Ti$_2$PbSiO$_6$ [Fm$\bar{3}$m], under 8 GPa pressure by LAK (remark: doubtful) => electron effective mass 0.32 m_e
PdSc$_3$ [Cmcm], in the unit cell of Sc$_3$Ni by DFT-r2SCAN => mean distance to the nearest neighbour 2.709 Å, mean distance from the Pd site to its 6 nearest neighbours 2.711 Å
CuTiSc [P$\bar{6}$2m] by DFT-HSE06 => density of states within about 0.2 eV of the Fermi level 0.490 states/eV per atom, spin polarisation near the Fermi level 53.55 %, largest spin moment on one atom 0.988 μB
AgNiTi$_4$ [P4/mmm] by DFT-PBEsol => volume 15.4 Å³/atom
1T-NbS2 [P-3m1], at 1 GPa by rVV10 => density of states within about 0.2 eV of the Fermi level 0.636 states/eV per atom, mean Fermi velocity 4.227 10⁵ m/s
thiourea (CH$_4$N$_2$S) [Pnma], under 4.5 GPa pressure by DFT (LDA) (remark: without LO-TO splitting) => highest zone-center phonon 3290 cm-1 [lab value: CH4N2S (Pnma) at ambient pressure: highest zone-centre phonon 3377 cm⁻¹ (powder, FTIR transmission)]
PbSnSr$_8$O$_{12}$ [R$\bar{3}$], +2% [11$\bar{2}$0] uniaxial strain by PET-MAD-S 1.6+D3(BJ) (machine-learned potential) => energy relative to the unstrained cell 2.013 meV/atom, uniaxial stress, positive in tension 2.063 GPa
rhombohedral Sb [R$\bar{3}$m], applied [11$\bar{2}$0]–[0001] shear of +4.5% by rev-vdW-DF2 => energy relative to the unstrained cell 6.553 meV/atom, shear stress 1.547 GPa